Computed values

Within MGGAC, a nanosheet of ThSe2Cl2 (space group #12) (number of layers: 1) is found to have a conduction band minimum below the vacuum level of 3.9 eV. The (110) facet of Mn3Co2 (space group #12) (film 8.8 angstroms in thickness) was studied in PBEsol (remark: doubtful), where its WF equals 4.4 eV. The (100) facet of Ir2CoNi (space group #119) (film 7.2 angstroms in thickness) was studied in HSE06, where its magnetic moment per atom equals 0.9 μB/atom. Within HSE06, the (110) facet of YScIn2N4 (space group #99) (film 9.4 angstroms in thickness) is found to have a conduction band minimum below the vacuum level of 2.6 eV. O substituting for S in Cu3AsS4 (space group I-42m) (1 in 16) was studied in r²SCAN, where its energy of substitution equals -0.6 eV. Within PBEsol, Sn substituting for Ga (site 4 of 4) in Ga4Al2BP7 (space group R3m) (1 in 16) is found to have a computed maximum gap around the Fermi energy of 0.647 eV and a computed electronic gap between occupied and empty levels of 0.000 eV. CeSF (cerium fluorosulfide) (space group #129) was studied in r²SCAN, where its computed VBM–CBM gap equals 0.0 eV. Experiment gives it an optical gap of 2.08 eV (at an unstated temperature, by optical spectroscopy). Within r²SCAN, Pt substituting for Cu (site 2 of 3) in Sr4Cu3Ga (space group Pmm2) (1 in 12) is found to have an energy of substitution of -2.0 eV. The (100) facet of Ca2CdBi2 (space group #36) (film 9.5 angstroms in thickness) was studied in vdW-DF2 (remark: doubtful: it includes the strain energy of another functional's geometry), where its specific surface energy equals 0.6 J/m^2. Within BEEF-vdW, the neutral In_Ti defect (15-fold site) in Ti3InN (space group #65) (supercell of 30 atoms) is found to have a DOS near EF (about ±0.4 eV) of 0.690 states/eV per atom. The neutral H_i defect in Al5AsSb4 (space group #82) (supercell of 40 atoms) was studied in HSE12, where its computed maximum gap around the Fermi energy equals 0.934 eV, its computed electronic gap between occupied and empty levels equals 0.848 eV, its total spin moment ms of the cell equals 1 μB and its highest spin moment of any atom equals 0.340 μB. The S_As defect (site 3 of 4) in In3Al3N2As4 (space group #156) (site fraction 1/12) was studied in r²SCAN, where its DOS near EF (about ±0.4 eV) equals 0.075 states/eV per atom. The (101) surface of Zr2N2O (space group I4/mmm) (7.5 Å film) was studied in r²SCAN, where its ionization potential equals 5.1 eV. Within HSE06, In7GaP2As6 (space group #25) is found to have a computed maximum gap around the Fermi energy of 0.627 eV and a computed electronic gap between occupied and empty levels of 0.627 eV. Within r2SCAN+rVV10, V3Mn2Co (space group P4/mmm) (remark: doubtful) is found to have a DOS near EF (about ±0.4 eV) of 0.851 states/eV per atom, a spin polarization near the Fermi level of 10.79 % and a highest spin moment of any atom of 2.398 μB. Within v2-sregTM, the (110) surface of ZrCd (space group P4/nmm) (8.7 Å film) is found to have a WF of 3.8 eV.